At the r2SCAN+rVV10 level, scheelite ZrGeO₄ shows a V/N of 10.4 Å³ per atom. Experiment gives it a volume of 10.41 Å³/atom (diffraction).
At the HSE06 level, TlFeF₆ in R-3, No. 148 shows a V/N of 15.3 Å³ per atom.